DFT results

- SrCo₂As₂ (I4/mmm): BEEF-vdW volume 18.6 A^3/atom
- NaPt₂S₃ (R3̄m): PBEsol volume 20.4 A^3/atom
- In₃Se₂S₂ (C2/m), (001)-plane biaxial strain: -4.5%: HSE06 volume 22.7 A^3/atom
- In₂Al₂NSb₃ (Amm2): LDA volume 26.6 A^3/atom
- ordered Mg₀.₅Hg₀.₅Te₀.₂₅Se₀.₇₅ (Fmm2): HSE06 volume 29.4 A^3/atom
- ordered Ba₀.₅Ca₁.₅Zn (P4mm): HISS volume 34.5 A^3/atom
- CdIn₂GeSb₃As (Cm): HSE06 volume 31.5 A^3/atom
- ScAlPAs (Cm): PBEsol volume 24.0 A^3/atom
- BaVBiO₆ (P312): r2SCAN+D3(BJ) volume 15.5 A^3/atom
- Ge₃C (P3̄m1): r²SCAN volume 17.5 A^3/atom
- SnMo₂S₅Se (Cm), (001)-plane biaxial strain: -3%: LDA volume 18.7 A^3/atom
- ordered Si₀.₁Ge₀.₉ (I4̄m2), -1.6% axial strain in the [110] direction: PET-OMAD-S (machine-learned potential) volume 22.3 A^3/atom
- Zr3Cu4Ga2 (P-62m): MS-B86bl volume 15.9 A^3/atom
- HfPdTe₄ (P3̄m1): OFR2 volume 27.6 A^3/atom
- SrNiAuCd (R3m), (112̄0)-plane biaxial strain: +4.5%: HSE06 volume 25.0 A^3/atom
- Sc₂S (P3̄m1), +3.6% axial strain in the [11̄00] direction: TM volume 20.8 A^3/atom
- Ga₂AlBAs₄ (P3m1): HSE06 volume 20.6 A^3/atom
- ordered Cd₀.₂₅Zn₀.₇₅Se₀.₇₅Te₀.₂₅ (Cm), +1.5% axial strain in the [001] direction: LDA volume 24.7 A^3/atom
- YInSe₃ (Cm): BEEF-vdW volume 31.1 A^3/atom
- Cr₃Ge (Pm3̄n), (001)-plane biaxial strain: -3%: MS2 volume 11.1 A^3/atom
- 3R-Lu₂CCl₂, P = 4.5 GPa: rVV10 volume 19.0 A^3/atom
- SrSnSe2 (P4/mmm): r²SCAN volume 29.3 A^3/atom
- Rb₂PdCl₄ (P4/mmm): AM05 volume 31.7 A^3/atom
- 3R-CuInO₂: r²SCAN volume 13.7 A^3/atom; vs experimental value: volume 13.60 Å³/atom (diffraction)